DFT results

We ran PET-OMat-S+D3(BJ) (machine-learned potential) on In2Al2N3P [No. 8] ([001] axis strained uniaxially by +0.5%) (remark: without LO-TO splitting) and found that its highest Γ-point phonon frequency is 678 1/cm.
When Mg2PbHg3Se3Te3 [Cm] is calculated with r2SCAN meta-GGA (remark: without LO-TO splitting), the highest Γ-point phonon frequency is 275 1/cm.
We ran PET-OMat-S (machine-learned potential) on Mg2Zn3SSe4 [No. 160] (biaxial ε∥ = +0.8%, (10-10) plane) (remark: without LO-TO splitting) and found that its highest Γ-point phonon frequency is 321 1/cm.
We ran SevenNet-0 (machine-learned potential) on LaAg2GeSi [No. 107] (+2.4% biaxial strain parallel to (001), zero out-of-plane strain) (remark: without LO-TO splitting) and found that its highest Γ-point phonon frequency is 302 1/cm.
When AuSb [No. 63] is calculated with DFT-LDA (remark: without LO-TO splitting), the highest Γ-point phonon frequency is 170 1/cm.
When Pd5Ni [No. 123] is calculated with DFT (PBEsol) (remark: without LO-TO splitting), the highest Γ-point phonon frequency is 246 1/cm.
When MgZn5S4Se2 [No. 156] is calculated with r2SCAN meta-GGA (remark: without LO-TO splitting), the highest Γ-point phonon frequency is 374 1/cm.
We ran DFT-LDA on LiVTe2 [P63/mmc] (remark: without LO-TO splitting) and found that its highest Γ-point phonon frequency is 346 1/cm.
We ran SevenNet-l3i5+D3(BJ) (machine-learned potential) on SrZrSi2O7 [No. 63] (remark: without LO-TO splitting) and found that its highest Γ-point phonon frequency is 1181 1/cm.
We ran SevenNet-0 (machine-learned potential) on HfV2WN4 [Pmm2] (remark: doubtful: it relaxed to a cell whose proportions differ from the given one's by over 8%; without LO-TO splitting) and found that its highest Γ-point phonon frequency is 723 1/cm.
We ran PET-OMat-S (machine-learned potential) on Zr6CN5 [P-3m1] (remark: without LO-TO splitting) and found that its highest Γ-point phonon frequency is 572 1/cm.
We ran DFT (PBEsol) on TiNiCuSi2 [No. 119] (remark: without LO-TO splitting) and found that its highest Γ-point phonon frequency is 568 1/cm.
We ran r2SCAN meta-GGA on NaF2 [No. 12] (remark: without LO-TO splitting) and found that its highest Γ-point phonon frequency is 544 1/cm.
We ran SevenNet-l3i5 (machine-learned potential) on SrPtZn [P63/mmc] (on the lattice of BaPtZn) (remark: without LO-TO splitting) and found that its highest Γ-point phonon frequency is 144 1/cm.
We ran DFT (PBEsol) on CaNi3B [No. 99] (remark: without LO-TO splitting) and found that its highest Γ-point phonon frequency is 521 1/cm.
We ran HSE06 hybrid DFT on CdIr2Sn2 [No. 164] (biaxial ε∥ = +3%, (0001) plane) (remark: without LO-TO splitting) and found that its highest Γ-point phonon frequency is 211 1/cm.
We ran SG4 on In2Al2As3Sb [No. 160] ([1-100] axis strained uniaxially by +1%) (remark: without LO-TO splitting) and found that its highest Γ-point phonon frequency is 345 1/cm.
Experiment gives ZrO2 (P42/nmc) a highest zone-centre phonon of 648 cm⁻¹ (tetragonal, powder, Raman spectroscopy). We ran DFT (PBEsol) on tetragonal zirconia (remark: doubtful; without LO-TO splitting) and found that its highest Γ-point phonon frequency is 640 1/cm.
We ran r2SCAN meta-GGA on CuInTe2 [I-42d] (-3% uniaxial strain along [100], other dimensions held) (remark: without LO-TO splitting) and found that its highest Γ-point phonon frequency is 181 1/cm.
When In2SbTe [No. 123] is calculated with PET-OMAD-S (machine-learned potential) (remark: without LO-TO splitting), the highest Γ-point phonon frequency is 132 1/cm.
When Fe3Zn [No. 221] is calculated with optB86b-vdW (remark: without LO-TO splitting), the highest Γ-point phonon frequency is 296 1/cm.
When HfTe [I41md] is calculated with optB86b-vdW (remark: without LO-TO splitting), the highest Γ-point phonon frequency is 185 1/cm.
We ran MACE-MPA-0 (machine-learned potential) on Ba2TiTaO6 [Fm-3m] (remark: without LO-TO splitting) and found that its highest Γ-point phonon frequency is 625 1/cm.
Experimentally, BaTiO3 (R3m) at ambient pressure has a highest zone-centre phonon of 522 cm⁻¹ (single crystal, Raman scattering). We ran DFT (PBEsol) on rhombohedral BaTiO3 [R3m] (at 8 GPa) (remark: without LO-TO splitting) and found that its highest Γ-point phonon frequency is 504 1/cm.